DFT results

| Formula | Symmetry | Case | Functional | Calculated lowest direct bandgap [eV] | measured |
|---|---|---|---|---|---|
| MgSiP2 | Pna21 | (0 1 0) face, 8.1 Å film | HSE06@PBE | 2.411 | bulk MgSiP2 (chalcopyrite, I-42d): band gap 2.03 eV (298 K, pseudodirect, E perpendicular to c, photoconductivity) |
| cubic BP | - | (1 1 0) face, 8.0 Å film | HSE06 | 2.024 | BP (F-43m): smallest direct gap 4.25 eV (film, photo- and electroreflectance) |
| PdSeO3 | P21/m | ultrathin sheet, 1 layer | rev-vdW-DF2 | 1.255 | - |
| α-SnO | P4/nmm | ultrathin sheet, 3 layers | LDA | 1.821 | bulk SnO (P4/nmm): smallest direct gap 2.27 eV |